crystal & symmetry & case & lab value & functional & remark & result \\
\hline
orthorhombic PdGe & - & - & - & HSE12s & - & computed band gap 0.0 eV \\
BaSrLa2Zn4Si4 & C2/m & - & - & r2SCAN & - & density 5.066 g/cm³; mean distance to the nearest neighbour 2.744 Å; lattice constant a 19.75 Å; lattice constant b 4.255 Å; lattice constant c 7.368 Å; β of the conventional cell 111.9 ° \\
As2Se3 & R-3m & +3.6% biaxial strain in the (0001) plane & unstrained As2Se3 (amorphous): optical gap 1.73 eV (300 K, bulk glass) & LDA & - & computed band gap 0.0 eV \\
Mg-Ti-Ga compound MgTiGa2 & P4/mmm & under uniaxial strain of +1.6% in the [001] direction, other dimensions fixed & - & MS2 & - & density of states within about 0.2 eV of the Fermi level 0.368 states/eV per atom; mean Fermi velocity 5.443 10⁵ m/s; energy relative to the unstrained cell 1.864 meV/atom; uniaxial stress, positive in tension 2.761 GPa \\
Ca-Ag-Al compound Ca2Ag2Al & Immm & - & - & r2SCAN & - & density 4.478 g/cm³; mean distance to the nearest neighbour 2.879 Å; lattice constant a 4.483 Å; lattice constant b 5.828 Å; lattice constant c 9.166 Å; mean distance from the Ca site to its 15 nearest neighbours 3.464 Å \\
LaPdSn2Si (lanthanum palladium tin silicide) & I4mm & - & - & r2SCAN & without LO-TO splitting & highest zone-center phonon 346 cm-1 \\
geversite (PtSb2) & - & - & volume 22.28 Å³/atom (diffraction) & HSE06 & - & volume 23 Å³/atom \\
Au-Cu compound Au5Cu & P4/mmm & - & - & PBEsol & - & resistivity from phonons at 300 K (in the basal plane) 2.718 μΩ cm; resistivity from phonons at 300 K (along c) 2.949 μΩ cm; electron-phonon coupling constant λ 0.181; electrons' mean free path at 300 K 32.08 nm \\
NiSnF6 (nickel tin fluoride) & R-3 & under an applied pressure of 2.5 GPa & - & HSEsol & - & largest spin moment on one atom 1.796 μB \\
SnGe (tin germanide) & I212121 & - & - & PBEsol & - & volume 29 Å³/atom \\
Ta-Nb-Pd compound TaNbPd4 & C2/m & - & - & revTPSS & - & density of states within about 0.4 eV of the Fermi level 0.627 states/eV per atom \\
Ga2La4Si3Ge3 & C2 & - & - & SevenNet-0 (machine-learned potential) & doubtful: it relaxed to a cell whose proportions differ from the given one's by over 8% & formation energy -0.7 eV/atom \\
WSSe & P-3m1 & biaxially strained by -1.6% in the (0001) plane & - & PBEsol on HSE06 bands + spin-orbit coupling & doubtful & hole mobility at 300 K (normal to the strained plane) 151.9 cm²/(V s) \\
β-AlAgO2 & - & - & AlAgO2 (3-layer polytype, R-3m): highest zone-centre phonon 711 cm⁻¹ (powder, Raman) & PBEsol & without LO-TO splitting & highest zone-center phonon 844 cm-1 \\
Zn3CaBa2O3S3 & R3 & - & - & r2SCAN+D3(BJ)-ATM & - & formation energy -2.1 eV/atom \\
ScRh2Ag & P4/mmm & - & - & LDA & - & density of states within about 0.2 eV of the Fermi level 1.173 states/eV per atom; mean Fermi velocity 3.068 10⁵ m/s \\